ThCr2Si2-type BaZn2As2 / r²SCAN+rVV10 / formation energy from the elements -0.82 eV/atom
LiHg3 (P63/mmc) / DFT (r2SCAN) / formation energy from the elements -0.20 eV/atom [expt.: formation enthalpy = -112.1 kJ/mol (291 K, thermochemical data quoted from Bichowsky and Rossini)]
SrGa2As2 (P2/m) / r²SCAN+rVV10 / formation energy from the elements -0.79 eV/atom
Mg2Sn2SbP3 (C2) / r²SCAN+rVV10 / formation energy from the elements -0.33 eV/atom
In5SnSb3Te (P1) / hybrid DFT (HSE06) / formation energy from the elements -0.22 eV/atom
BaAg2O2 (I41/amd) / DFT (r2SCAN) / formation energy from the elements -1.28 eV/atom
La7Ir5 (C2/m) / optB86b-vdW / formation energy from the elements -0.66 eV/atom
Cu3PS4 (Pmn21) / r²SCAN+rVV10 / formation energy from the elements -0.38 eV/atom